Computed values

When AlB2N3 (space group No. 156) is calculated with r²SCAN, the atomic volume is 7.4 A^3/atom. When AlRhF6 (space group No. 148) (+1.5% [1-100] uniaxial strain) is calculated with vdW-DF-C09, the atomic volume is 10.7 A^3/atom. When Ba2GaNbO6 (space group No. 225) is calculated with r²SCAN, the atomic volume is 13.1 A^3/atom. We ran PET-OMat-S (machine-learned potential) on VMnAl2 (space group No. 216) (-1% [110] uniaxial strain) and found that its atomic volume is 13.0 A^3/atom. When palladium monogermanide (PdGe) (space group No. 198) (under 10 GPa) is calculated with r²SCAN, the atomic volume is 14.7 A^3/atom. Experiment gives PdGe (Pnma) at ambient pressure a volume of 15.75 Å³/atom (diffraction). When CoCu2In2 (space group No. 156) is calculated with BLYP, the atomic volume is 18.0 A^3/atom. We ran r²SCAN on Ta5Nb3 (space group P4/mmm) and found that its atomic volume is 18.0 A^3/atom. When AlB3N4 (space group No. 215) is calculated with PET-OMAD-S+D3(BJ) (machine-learned potential), the atomic volume is 6.9 A^3/atom. When Eu2Co4AsP3 (space group Amm2) is calculated with PET-OMat-S (machine-learned potential) (remark: doubtful: it relaxed to a cell whose proportions differ from the given one's by over 8%), the atomic volume is 15.8 A^3/atom. We ran SevenNet-0 (machine-learned potential) on BaGeF (space group No. 166) and found that its atomic volume is 25.5 A^3/atom. We ran rev-vdW-DF2 on GaNH2 (space group No. 160) and found that its atomic volume is 10.5 A^3/atom. When Ta2WNbC2 (space group Pm) is calculated with PET-OMat-S (machine-learned potential), the atomic volume is 13.7 A^3/atom. When 10H-zinc(II) sulfide (biaxially strained by -0.8% in the (0001) plane) is calculated with Stillinger-Weber (force field), the atomic volume is 19.6 A^3/atom. As measured, unstrained ZnS (10-layer polytype, P63mc) has a volume of 19.76 Å³/atom (diffraction). We ran PET-OMat-S (machine-learned potential) on ZrSiGe2O8 (space group No. 71) (under 5 GPa) and found that its atomic volume is 10.0 A^3/atom. We ran rVV10 on NbMo3Se8 (space group No. 187) and found that its atomic volume is 21.7 A^3/atom. When V2CSi (space group No. 31) is calculated with HSEsol+SOC, the atomic volume is 11.0 A^3/atom. When Hf3ZrC (space group Pm-3m) is calculated with SCAN, the atomic volume is 18.8 A^3/atom. When IrSnTe4 (space group No. 12) (+3% [001] uniaxial strain) is calculated with r²SCAN, the atomic volume is 28.9 A^3/atom. When caesium tin bromide (CsSnBr3) (space group No. 167) is calculated with PET-OMAD-S (machine-learned potential), the atomic volume is 37.7 A^3/atom. We ran PET-MAD-S 1.6+D3(BJ) (machine-learned potential) on ordered GaTe0.5Se0.25S0.25 (space group No. 160) and found that its atomic volume is 26.4 A^3/atom. We ran r²SCAN on CaLaS2 (space group No. 123) and found that its atomic volume is 24.5 A^3/atom. We ran SevenNet-l3i5 (machine-learned potential) on double perovskite Na2LiAlH6 and found that its atomic volume is 10.0 A^3/atom. When anti-K2NiF4-type Ba4Bi2O is calculated with MACE-MPA-0 (machine-learned potential), the atomic volume is 38.5 A^3/atom. We ran HSE12s on Ta2MnFeRu4 (space group No. 139) and found that its atomic volume is 14.7 A^3/atom. We ran MS0 on Pt2Cd (space group No. 164) and found that its atomic volume is 15.8 A^3/atom. We ran rMS-RPBEl on cinnabar cadmium(II) telluride and found that its atomic volume is 31.8 A^3/atom. As measured, CdTe (F-43m) has a volume of 34.01 Å³/atom (diffraction). We ran GGA-PBEsol on Ba2SrMn2O8 (space group No. 166) (biaxially strained by -1.5% in the (0001) plane) and found that its atomic volume is 14.4 A^3/atom. We ran DFT-LDA on ordered In0.25Ga0.25Al0.5P (space group No. 38) and found that its atomic volume is 21.1 A^3/atom. When AgGaSeTe (space group No. 24) is calculated with r2SCAN+SOC, the atomic volume is 27.7 A^3/atom. When Ga3PAs2 (space group I-4m2) is calculated with GFN1-xTB (tight binding), the atomic volume is 23.5 A^3/atom. We ran PET-OMAD-S (machine-learned potential) on ordered AlP0.25As0.75 (space group No. 160) (under 4 GPa) and found that its atomic volume is 21.2 A^3/atom. We ran optB88-vdW on YRhAuAg (space group No. 47) and found that its atomic volume is 18.6 A^3/atom.